Simulation summary

| crystal | space group | system | theory | remark | result | experiment |
|---|---|---|---|---|---|---|
| WTi$_2$O$_6$ | C222 | Sc$_{\mathrm{W}}$ center, 1 out of 4 | DFT-HSE06 | - | near-Fermi-level density of states (DOS, window half-width ≈ 0.4 eV) 0.078 states/eV per atom; degree of spin polarisation around E$_F$ 92.19 %; net μ$_{spin}$ per cell 5 μ_B; maximum atom-resolved spin moment 0.595 μ_B | - |
| Cu3SbSe4 | P-43m | neutral Sb-on-Se antisite, 32-atom cell | HSEsol | - | near-Fermi-level density of states (DOS, window half-width ≈ 0.4 eV) 0.248 states/eV per atom | - |
| Sr4Te3S | Pm-3m | - | DFT-PBEsol | - | electron effective mass m* 0.34 m0 | - |
| ZnGeN$_2$ | R3m | (11-20) face, 8.0 Å thick film | DFT-PBEsol | - | valence band maximum below the vacuum level 5.52 eV | - |
| Rh3Cu7 | C2/m | (110) surface, 14.1 Å film | HSEsol | doubtful: it includes the strain energy of another functional's geometry | surface energy γ 2.02 J/m² | - |
| kesterite Cu2ZnSnSe4 | I-4 | Cr substituting for Cu (site 1 of 2), 1 in 8 | DFT-HSE06 | doubtful: it includes the strain energy of another functional's geometry | substitution energy E$_{sub}$ 0.29 eV | - |
| Y$_5$NiPb$_3$ | P6$_3$/mcm | - | HSE12s | - | near-Fermi-level density of states (DOS, window half-width ≈ 0.4 eV) 0.540 states/eV per atom | - |
| monoclinic CsSnCl3 | P21/c | - | mBEEF | - | theoretical bandgap energy 2.92 eV | optical gap = 3.33 eV (at room temperature, by UV-visible absorption spectroscopy, on a powder) |
| Ni$_2$AuCu | P4mm | (110) face, 5.7 Å thick film | BEEF-vdW | - | near-Fermi-level density of states (DOS, window half-width ≈ 0.2 eV) 1.138 states/eV per atom; degree of spin polarisation around E$_F$ -70.16 %; maximum atom-resolved spin moment 0.597 μ_B | - |
| CaMnSb$_2$ | P4/nmm | - | DFT-r2SCAN | not the ground state | near-Fermi-level density of states (DOS, window half-width ≈ 0.2 eV) 0.474 states/eV per atom; degree of spin polarisation around E$_F$ 2.59 %; maximum atom-resolved spin moment 3.734 μ_B | - |
| TaSiC2 | Cm | (010) surface, 6.5 Å film | SOGGA | doubtful | near-Fermi-level density of states (DOS, window half-width ≈ 0.2 eV) 0.158 states/eV per atom | - |
| Co$_2$V$_2$O$_7$ | C2/m | (110) face, 9.8 Å thick film | DFT-r2SCAN | - | maximum atom-resolved spin moment 2.633 μ_B | - |